First-principles data

With HSE06, we obtain for B3AlPSb3 in R3m a volume of 18.6 A^3/atom.
With PBEsol, we obtain for MgAgCl3 in R-3 a volume of 21.6 A^3/atom.
Calculations on LiYSe2 in I41/amd with r2SCAN yield a volume of 23.4 A^3/atom.
Calculations on Heusler MgNi2In with TPSS yield a volume of 14.4 A^3/atom.
Calculations on As2Se3 in C2/m (-1.5% uniaxial strain along [010]) with rVV10 yield a volume of 25.0 A^3/atom. In experiments on unstrained As2Se3 (C2/m), the volume is 23.13 Å³/atom (diffraction).
Calculations on Cs2RbIrCl6 in Fm-3m with vdW-DF3-opt2 yield a volume of 30.8 A^3/atom.
Calculations on rutile ruthenium(IV) oxide (ε_[100] = +0.5%, uniaxial) with HSE06 yield a volume of 10.2 A^3/atom. Experimentally, unstrained RuO2 (P42/mnm) has a volume of 10.46 Å³/atom (diffraction).
With HSE06, we obtain for Rb2KAu3Bi2 in R-3m (at a pressure of 2 GPa) a volume of 31.6 A^3/atom.